formula & space group & system & theory & remark & top zone-centre optical mode [cm^-1] & experiment \\
\hline
rhombohedral Al$_2$PAs & R3m, no. 160 & - & GFN1-xTB (tight binding) & without LO-TO splitting & 392 & - \\
tetragonal ZrTiO$_4$ & I-4m2, no. 119 & +2% (001) biaxial strain & PBEsol+D3(BJ)-ATM & without LO-TO splitting & 623 & unstrained ZrTiO4 (alloy, Pbcn): highest zone-centre phonon 799 cm⁻¹ (Raman spectroscopy) \\
FeBi₂AlO₆ & R3, no. 146 & - & PET-OMat-S (machine-learned potential) & without LO-TO splitting & 665 & - \\
tetragonal InAlP$_2$ & P-4m2, no. 115 & - & DFT-PBE & without LO-TO splitting & 399 & - \\
trigonal Hg$_3$STe$_2$ & P3m1, no. 156 & [0001] axis strained uniaxially by +1.5% & DFT-PBEsol & without LO-TO splitting & 231 & - \\
InN & - & - & DFT-PBEsol & without LO-TO splitting & 562 & InN (F-43m): highest zone-centre phonon 457 cm⁻¹ (film, Raman scattering) \\
cubic HfSiO$_4$ & F-43m, no. 216 & - & DFT-PBEsol & without LO-TO splitting & 1071 & HfSiO4 (I41/amd): highest zone-centre phonon 1018 cm⁻¹ (Raman spectroscopy) \\
tetragonal BaSnTi$_2$O$_6$ & P4mm, no. 99 & - & SevenNet-0+D3(BJ) (machine-learned potential) & doubtful: it relaxed to a cell whose proportions differ from the given one's by over 8%; without LO-TO splitting & 804 & - \\